Calculated properties

PbSnI4 (space group R-3m), +1.5% biaxial strain in the (0001) plane by HSE06 hybrid DFT -> calculated band gap Eg 2.5 eV
wurtzite BeSe, (0001) plane strained biaxially by -1.5% by rVV10 -> calculated band gap Eg 3.0 eV [measured: unstrained BeSe (F-43m): band gap = 4.2 eV]
CrTeMoO9 (space group Amm2) by DFT (PBE) -> calculated band gap Eg 0.2 eV
Cs2SnGeI6 (space group P4/m) by PBE0@PBE -> calculated band gap Eg 1.3 eV [measured: Cs2SnGeI6 (alloy, R3m): band gap = 1.5 eV (film, optical absorption)]
coesite (SiO2) (space group C2/c), (001) plane strained biaxially by -4.5% by optB88-vdW -> calculated band gap Eg 6.0 eV [measured: unstrained SiO2 (quartz, P3121): band gap = 9.0 eV (approximate)]
SnZr2Sr3O9 (space group P4/mmm) by HSE06 hybrid DFT -> calculated band gap Eg 4.5 eV
LaAsTe (space group Pnma), (001) plane strained biaxially by +1.2% by DFT (PBE) (remark: doubtful: the gap is so narrow that the bands may be crossed or inverted) -> calculated band gap Eg 0.1 eV
TaSnTiS6, 2D sheet by r2SCAN meta-GGA -> calculated band gap Eg 0.0 eV
YSc2In2N5 (space group R3m), +2.4% biaxial strain in the (0001) plane by DFT (PBE) -> calculated band gap Eg 0.8 eV
BN (space group P-6m2) by GFN1-xTB (tight binding) -> calculated band gap Eg 4.0 eV [measured: optical gap = 6.04 eV (deep-UV cryogenic micro-photoluminescence of the exciton)]
BiGaZn3Ni3 (space group Amm2) by DFT (PBEsol) -> calculated band gap Eg 0.0 eV
Ta2LuLaO8 (space group P2) by DFT (PBEsol) -> calculated band gap Eg 4.0 eV
InZn2AgSe4 (space group Cm) by WC -> calculated band gap Eg 0.0 eV
AlIn2ScO6 (space group R3) by HSE03 -> calculated band gap Eg 4.1 eV
Na3As (space group Fm-3m) by GW (G₀W₀@PBE) -> calculated band gap Eg 0.9 eV
HfPtSe2Te2 (space group P2/m) by PBE+SOC -> calculated band gap Eg 0.0 eV
MnSiN2 (space group Pna21), spins ferromagnetic by r2SCAN meta-GGA -> calculated band gap Eg 1.4 eV [measured: MnSiN2 (Pna21): band gap = 3.5 eV (powder, diffuse reflectance)]
BiTeBr (space group P6_3mc), lattice parameters set to BiTeCl values by r²SCAN+D3(BJ) -> calculated band gap Eg 1.3 eV [measured: unstrained BiTeBr (P3m1): band gap = 0.47 eV (295 K, indirect, absorption edge)]
Nb4LiO5F (space group P4/mmm) by DFT (PBEsol) -> calculated band gap Eg 0.0 eV
NbCrS4, 2D sheet by HSE03 (remark: not the ground state) -> calculated band gap Eg 0.0 eV
AlB2-type NbB2 (space group P6/mmm), +1.5% uniaxial strain along [1-100], other dimensions held by r2SCAN meta-GGA -> calculated band gap Eg 0.0 eV [measured: unstrained NbB2 (AlB2 type, P6/mmm): band gap = 0 eV (a metal, no gap)]
BiSbTe3, sheet by r²SCAN+D3(BJ) -> calculated band gap Eg 1.0 eV
ordered Sc0.5Ga0.5N (space group P-4m2) by r2SCAN meta-GGA -> calculated band gap Eg 2.4 eV
ZrHf4C4O (space group R3m), uniaxial strain ε = -0.8% along [1-100] by DFT (PBE) -> calculated band gap Eg 0.0 eV